{"compound": "rhombohedral antimony", "system": "-1% biaxial strain in the (0001) plane", "method": "PET-MAD-S 1.6 (machine-learned potential)", "volume [Å³ per atom]": 31.5, "experimental value": "unstrained Sb (R-3m): volume = 29.96 Å³/atom (4 K, diffraction)"}
{"compound": "BiRuLa2O6", "space_group": "R3", "method": "vdW-DF-C09", "remark": "doubtful: it relaxed to a cell whose proportions differ from the given one's by over 8%", "density of states within about 0.2 eV of the Fermi level [states/eV per atom]": 0.361, "spin polarisation near the Fermi level [%]": -93.08, "largest spin moment on one atom [μB]": 0.738}
{"compound": "ordered Hf0.8Zr0.2N", "space_group": "No. 87", "system": "+1.6% biaxial strain in the (001) plane", "method": "r2SCAN", "lattice constant a [Å]": 7.271, "lattice constant c [Å]": 4.501, "density [g/cm³]": 12.21, "mean distance to the nearest neighbour [Å]": 2.251, "shortest distance from N to its first shell of neighbours [Å]": 2.251, "longest distance from N to its first shell of neighbours [Å]": 2.352}
{"compound": "WMo3S4Se4", "space_group": "P3m1", "system": "+2% biaxial strain in the (0001) plane", "method": "r2SCAN+D3(BJ)", "energy relative to the unstrained cell [meV/atom]": 11.73, "mean in-plane stress, positive in tension [GPa]": 4.894}
{"compound": "CuZn2O3", "space_group": "No. 186", "method": "PBEsol", "remark": "doubtful: it includes the strain energy of another functional's geometry", "formation energy [eV per atom]": -1.08}
{"compound": "YLuO3", "space_group": "R3c", "system": "+1.5% uniaxial strain along [11-20]", "method": "PBE0", "remark": "doubtful: it includes the strain energy of another functional's geometry", "energy relative to the unstrained cell [meV/atom]": 0.853}
{"compound": "Nb5Si3", "space_group": "P63/mcm", "system": "at 2 GPa", "method": "PBE", "volume [Å³ per atom]": 16.2, "experimental value": "Nb5Si3 (I4/mcm) at ambient pressure: volume = 16.03 Å³/atom (diffraction)"}
{"compound": "HoCo2Ge", "space_group": "Pnma", "method": "PBE", "lattice constant a [Å]": 7.121, "lattice constant b [Å]": 6.441, "lattice constant c [Å]": 5.447}
{"compound": "Ba2LaTi3O8", "space_group": "No. 123", "method": "PW91", "volume [Å³ per atom]": 13.6}
{"compound": "Ni6GaBi", "space_group": "No. 25", "system": "+4.5% biaxial strain in the (010) plane", "method": "PET-OMat-S (machine-learned potential)", "energy relative to the unstrained cell [meV/atom]": 30.44, "mean in-plane stress, positive in tension [GPa]": 8.788}
{"compound": "Ga3AlN3As", "space_group": "No. 156", "method": "LDA", "density of states within about 0.2 eV of the Fermi level [states/eV per atom]": 0.165}
{"compound": "ordered Hf0.25Zr0.5Ti0.25N", "space_group": "No. 25", "system": "-1.5% biaxial strain in the (001) plane", "method": "r2SCAN", "longest distance from Ti to its first shell of neighbours [Å]": 2.218, "strain normal to the (001) plane [%]": 1.051}